When Li3CrS4 (space group P-43m) is calculated with r²SCAN, the mean density of states in a window of roughly ±0.2 eV centred on EF is 0.450 states/eV per atom, the spin polarisation of the electronic states near the Fermi level is 100 %, the isotropic shear modulus μ (Hill approximation) is 5.79 GPa, the Hill Young's modulus EH is 15.07 GPa, the elastic modulus C11 is 31.91 GPa and the elastic modulus C12 is 3.04 GPa. When ordered In0.75Ga0.25P (space group No. 47) (at 1.5 GPa) is calculated with PET-OMAD-S (machine-learned potential), the atomic volume is 19.5 Å³ per atom. When HfNbTi2Si4 (space group No. 47) (-0.8% biaxial strain in the (100) plane) is calculated with PBEsol, the atomic volume is 15.1 Å³ per atom. When In2AlN3 (space group P3m1) is calculated with PBE, the density ρ is 5.821 g/cm3, the nearest-neighbor distance averaged over all atoms is 2.034 angstrom, the unit cell dimension a is 3.411 angstrom, the lattice constant c is 16.91 angstrom and the average N-site bond length (4 nearest neighbors) is 2.100 angstrom. We ran PBEsol on FeCr2Se4 (space group No. 227) and found that its atomic volume is 19.3 Å³ per atom. When a 2D sheet of GeSnSSe3 (on the lattice of TiSnSSe3) is calculated with HSE06 (remark: doubtful), the electron affinity is 5.56 eV. Measurements on BiSe (P-3m1) find a formation enthalpy of -44 kJ/mol, or -0.228 eV/atom (298.15 K, solution calorimetry). When nevskite (BiSe) is calculated with PET-OMAD-S (machine-learned potential) (remark: doubtful: it includes the strain energy of another functional's geometry), the heat of formation is -0.32 eV/atom. We ran PBE on YAlO3 (space group No. 140) and found that its calculated direct gap Eg,dir is 3.667 eV. When NiTi (P21/m) is measured, the volume is 13.69 Å³/atom (diffraction). When NiTi austenite is calculated with EAM (force field), the atomic volume is 14.2 Å³ per atom. We ran PBE on CoPtPdZn (space group Pmm2) (-1% biaxial strain in the (100) plane) and found that its calculated band gap Eg is 0.00 eV. We ran PBEsol on ordered W0.5Mo0.5Ru3 (space group No. 187) (+1% biaxial strain in the (0001) plane) and found that its mean density of states in a window of roughly ±0.2 eV centred on EF is 1.005 states/eV per atom, its E_strained − E_unstrained is 5.622 meV per atom and its mean in-plane stress σ∥ (positive = tensile) is 6.207 GPa. We ran PBEsol on TiGeSi2N4O2 (space group P1) (+2.4% uniaxial strain along [010], other dimensions held) and found that its applied uniaxial stress (σ > 0 for tension) is 5.061 GPa. When LaB6 (space group No. 221) is calculated with SCAN, the mean density of states in a window of roughly ±0.2 eV centred on EF is 0.124 states/eV per atom. In the lab, Ag (Fm-3m) shows a shear modulus of 27 GPa (isotropic), a Young's modulus of 75.8 GPa (298 K), a C11 of 120 GPa (fcc, single crystal, 298 K), a C12 of 93 GPa (single crystal, 300 K) and a C44 of 46.1 GPa (fcc, 298 K). We ran PBE on fcc Ag and found that its average Fermi velocity is 13.87 10⁵ m/s, its isotropic shear modulus μ (Hill approximation) is 27.57 GPa, its Hill Young's modulus EH is 75.19 GPa, its elastic modulus C11 is 111.6 GPa, its elastic modulus C12 is 81.93 GPa and its elastic modulus C44 is 41.70 GPa. We ran PBE+D3(BJ) on ordered InSe0.5S0.5 (space group No. 187) (-1.6% biaxial strain in the (0001) plane) and found that its calculated direct gap Eg,dir is 0.807 eV. When CrTaC2 (space group No. 166) (spins ferromagnetic) is calculated with PBEsol, the unit cell dimension a is 3.075 angstrom, the lattice constant c is 14.32 angstrom, the density ρ is 10.92 g/cm3 and the nearest-neighbor distance averaged over all atoms is 2.116 angstrom. We ran PBEsol on Ge2SbGaTe5 (space group No. 156) (remark: doubtful: it includes the strain energy of another functional's geometry) and found that its heat of formation is -0.14 eV/atom. When SiGe7 (space group P-43m) is calculated with AM05, the atomic volume is 23.0 Å³ per atom. When WS2 (space group No. 194) (+2.4% biaxial strain in the (0001) plane) is calculated with PBE+D3(BJ), the E_strained − E_unstrained is 17.58 meV per atom and the mean in-plane stress σ∥ (positive = tensile) is 6.677 GPa. When a sheet of NbSSe (on the lattice of MoSSe) is calculated with rSCAN, the mean density of states in a window of roughly ±0.2 eV centred on EF is 0.863 states/eV per atom. We ran PBEsol on KMgScN2 (space group P-4m2) (remark: without LO-TO splitting) and found that its highest optical phonon frequency at Γ is 505 cm-1. When Hf2Sn2S7Se (space group No. 8) (+3% uniaxial strain along [001], other dimensions held) is calculated with PBEsol, the E_strained − E_unstrained is 4.361 meV per atom and the applied uniaxial stress (σ > 0 for tension) is 1.966 GPa. Experiment gives LaNbO4 (monoclinic fergusonite, C2/c) a band gap of 4.35 eV (powder, UV-vis diffuse reflectance). We ran HSE06@PBE on LaNbO4 (space group No. 65) and found that its calculated direct gap Eg,dir is 4.561 eV. When InAlPAs (space group No. 160) (-1.5% biaxial strain in the (0001) plane, other dimensions held) is calculated with PBE0@PBE, the calculated direct gap Eg,dir is 2.256 eV.